DFT results

## YScGa$_2$N$_4$ (P4mm)
DFT-PBEsol results
remark: doubtful
hole effective mass (harmonic mean over directions): 0.389 m₀

## dihafnium silicide (Hf$_2$Si) (I4/mcm)
DFT-PBEsol results
bulk modulus: 151 GPa

## RbO$_3$Br (R3m)
DFT-PBEsol results
lowest zone-center optical phonon frequency (negative if imaginary): 74.78 1/cm

## Mg$_2$SiGeO$_6$ (R3)
rSCAN results
hole effective mass (harmonic mean over directions): 2.175 m₀

## WMoAgAl$_5$ (P4/mmm)
EAM (force field) results
lowest zone-center optical phonon frequency (negative if imaginary): 66.75 1/cm

## delafossite copper gallium oxide (R-3m)
hybrid DFT (HSE06) results
calculated direct gap E$_g$,dir: 3.811 eV
experiment: CuGaO2 (Pna21): band gap 1.47 eV (powder, diffuse reflectance absorption edge)

## ordered Ga$_{0.5}$Al$_{0.5}$N (R3m)
PBEsol on HSE06 bands with spin–orbit coupling results
electron mobility (directional average, 300 K): 1297 cm²/(V s)
electron mobility perpendicular to the c axis at room temperature: 1286 cm²/(V s)
c-axis electron mobility μ$_n$ (300 K): 1320 cm²/(V s)
isotropically averaged hole mobility (T = 300 K): 60.44 cm²/(V s)
in-plane (ab) hole mobility at room temperature: 82.66 cm²/(V s)
hole mobility along the c axis at room temperature: 15.98 cm²/(V s)
experiment: Ga0.5Al0.5N (alloy, P63mc): electron mobility 74 cm²/(V s) (film, 4.4e+18 carriers per cm³, n-type, Si-In co-doped), electron mobility 33.6 cm²/(V s) (film, doped, 1.4e+18 carriers per cm³, 295 K, Hall mobility, van der Pauw Hall effect); Ga0.5Al0.5N (alloy, wurtzite, P63mc): hole mobility 2.7 cm²/(V s) (film, 2.2e+17 carriers per cm³, p-type, Mg-doped, on AlN/sapphire template)

## 2H-copper scandium oxide (P6$_3$/mmc)
PET-OMat-S (machine-learned potential) results
V/N: 13.1 A^3/atom
experiment: volume 12.78 Å³/atom (11 K, diffraction)

## h-ScN (P63/mmc)
DFT-PBEsol results
bulk modulus: 172 GPa
experiment: ScN (Fm-3m): bulk modulus 221 GPa (powder, synchrotron XRD in a diamond anvil cell to 53.9 GPa)

## sodium (Na) (Im-3m), at 8 GPa
revTPSS results
calculated band-gap energy: 0.00 eV
experiment: Na (bcc, Im-3m) at ambient pressure: band gap 0 eV (a metal, no gap)

## SrGaSnH (P3m1), +4.5% uniaxial strain along [0001]
DFT (r2SCAN) results
calculated band-gap energy: 0.61 eV

## Mo$_2$RhPt (P4mm)
PET-MAD-S 1.6 (machine-learned potential) results
E$_{form}$: -0.10 eV/atom

## TaNbC2 (P4/mmm)
DFT (r2SCAN) results
bulk modulus: 326 GPa

## TaC (P-6m2), on the lattice of TaN
DFT (LDA) results
density of states within about 0.2 eV of the Fermi energy: 0.685 states/eV per atom
avg. Fermi velocity v$_F$: 4.311 10⁵ m/s

## cesium silver bismuth chloride double perovskite, at 4 GPa
DFT (LDA) results
hole effective mass (harmonic mean over directions): 0.324 m₀

## L10 titanium aluminide, +1.5% biaxial strain in the (001) plane
PET-MAD-S 1.6 (machine-learned potential) results
V/N: 16.3 A^3/atom

## ordered Mg$_{0.5}$Hg$_{0.5}$S (P-4m2)
PET-OMat-S (machine-learned potential) results
lowest zone-center optical phonon frequency (negative if imaginary): 54.36 1/cm

## fluorite-type strontium chloride, +0.5% biaxial strain in the (110) plane
DFT-PBEsol results
calculated direct gap E$_g$,dir: 5.334 eV
experiment: unstrained SrCl2 (Fm-3m): band gap 7.5 eV (Cl K and L2)

## BN (F-43m), at 16 GPa
non-SCC DFTB (tight binding) results
V/N: 6.0 A^3/atom
experiment: BN (F-43m) at ambient pressure: volume 5.91 Å³/atom (diffraction)

## Janus SnSSe (P3m1), +1% biaxial strain in the (0001) plane
PBEsol+D3(BJ) results
V/N: 22.6 A^3/atom

## half-Heusler ZrCoSb (F-43m)
DFT-PBEsol results
calculated direct gap E$_g$,dir: 1.762 eV

## lanthanum nickel borocarbide (LaNi$_2$B$_2$C) (I4/mmm)
DFT-PBEsol results
E$_{form}$: -0.47 eV/atom

## ordered Sc$_{0.5}$In$_{0.5}$N (P3m1)
DFT-PBE results
E$_{form}$: -0.77 eV/atom

## KLiS (P4/nmm)
DFT (LDA) results
calculated band-gap energy: 3.25 eV

## diplatinum silicide (Pt$_2$Si) (I4/mmm), at 1.5 GPa
DFT-PBEsol results
basal-plane ρλ: 17.42 10⁻¹⁶ Ω m²
(ρλ)_c: 6.211 10⁻¹⁶ Ω m²

## InAlO$_3$ (R3m), -0.5% biaxial strain in the (0001) plane
DFT-PBEsol results
strain energy: 0.719 meV/atom
mean biaxial stress (tension positive): -1.792 GPa

## WAlN2 (P3m1)
DFT-PBEsol results
remark: without LO-TO splitting
top zone-centre optical mode: 769 1/cm

## zinc telluride (ZnTe), +2% uniaxial strain along [111]
GLLB-SC results
hole effective mass (harmonic mean over directions): 0.216 m₀
experiment: unstrained ZnTe (zinc blende, F-43m): hole mass 0.6 m_e (single value)

## ScAlN2 (P4/mmm), +2.4% uniaxial strain along [110]
DFT (LDA) results
hole effective mass (harmonic mean over directions): 0.263 m₀
strain energy: 6.050 meV/atom
axial stress under uniaxial loading (tensile positive): 8.030 GPa

## aluminum arsenide (AlAs), +1.5% uniaxial strain along [001]
GFN1-xTB (tight binding) results
strain energy: 0.730 meV/atom
axial stress under uniaxial loading (tensile positive): 0.749 GPa

## gallium phosphide (GaP)
DFT-PBEsol results
maximum phonon frequency at Γ (simulation cell): 359.4 1/cm
Poisson's ratio (Hill): 0.240
v$_L$ (polycrystal): 6.114 km s⁻¹
speed of sound (shear waves, polycrystal): 3.574 km s⁻¹
Debye temperature from elastic constants: 434.1 K
experiment: Poisson's ratio 0.31 (single crystal), longitudinal speed of sound 6.32 km/s (298 K), transverse speed of sound 3.75 km/s, Debye temperature 446 K (sphalerite)

## ordered Sr$_{0.25}$Ca$_{0.75}$F$_2$ (Pm-3m)
PET-OMAD-S (machine-learned potential) results
Hill shear modulus: 41.13 GPa
polycrystalline Young's modulus (Hill): 105.9 GPa
maximum phonon frequency at Γ (simulation cell): 388.4 1/cm
energy relative to the composition-weighted average of CaF$_2$ and SrF$_2$ in their Fm-3m forms: 11.08 meV/atom
Poisson's ratio (Hill): 0.287
v$_L$ (polycrystal): 6.205 km s⁻¹